Computed values

VWS₄, 2D sheet / PBE+SOC / near-Fermi-level density of states (DOS, window half-width ≈ 0.2 eV) 0.505 states/eV per atom
η-Sn₄Au [Ccce] / PBE / near-Fermi-level density of states (DOS, window half-width ≈ 0.2 eV) 0.454 states/eV per atom
tetragonal titanium aluminide [P4/nmm], +3% uniaxial strain along [110] / PBEsol / near-Fermi-level density of states (DOS, window half-width ≈ 0.2 eV) 0.950 states/eV per atom / uniaxial stress σ (positive in tension) 2.048 GPa
rhombohedral Ru₂N [R3̄m], +5.4% shear strain between [0001] and [1-100] / PBEsol / near-Fermi-level density of states (DOS, window half-width ≈ 0.2 eV) 1.055 states/eV per atom / mean magnitude of the group velocity on the Fermi surface 4.287 10⁵ m/s
ZrTiSe4 [I-4m2], +3% uniaxial strain along [100], other dimensions held / PBEsol (remark: doubtful) / near-Fermi-level density of states (DOS, window half-width ≈ 0.2 eV) 0.215 states/eV per atom
orthorhombic TiZr₂HfN₄ [Pmm2] / PBEsol / near-Fermi-level density of states (DOS, window half-width ≈ 0.2 eV) 0.357 states/eV per atom
tetragonal Cd₂Ru₂LaB [P4/mmm] / LDA / near-Fermi-level density of states (DOS, window half-width ≈ 0.2 eV) 0.640 states/eV per atom
BaMnGe [P4/nmm] / LDA / near-Fermi-level density of states (DOS, window half-width ≈ 0.2 eV) 0.634 states/eV per atom / maximum spin magnetic moment on a single atom 3.117 μ_B; vs experimental value: ordered moment 3.7 μB (for Mn, by neutron diffraction)